{"compound": "Al3P2As(100) slab", "space_group": "Imm2", "system": "5.9 Å thick film", "method": "HSE06", "theoretical bandgap [eV]": 0.96}
{"compound": "LaSO(110) slab", "space_group": "Cmce", "system": "10.7 Å thick film", "method": "HSE06@PBE", "theoretical bandgap [eV]": 2.89, "experiment": "LaSO (Cmce): optical gap = 2.56 eV (the onset of absorption within the sulphur pairs, at an unstated temperature, by diffuse reflectance, on a powder)"}
{"compound": "NaO3Br", "space_group": "P213", "system": "(001) surface, 13.3 Å film", "method": "r²SCAN", "theoretical bandgap [eV]": 4.99, "experiment": "bulk NaO3Br (P213): optical gap = 4.85 eV (single crystal, fundamental absorption, indirect transitions, optical absorption)"}
{"compound": "c-boron arsenide(110) slab", "system": "15.3 Å thick film", "method": "HSE06", "theoretical bandgap [eV]": 1.03, "experiment": "BAs (cubic, F-43m): band gap = 2.1 eV (single crystal, (110) face, approximate, interior of cleaved surface, p-type, possible tip-induced band bending, scanning tunnelling spectroscopy)"}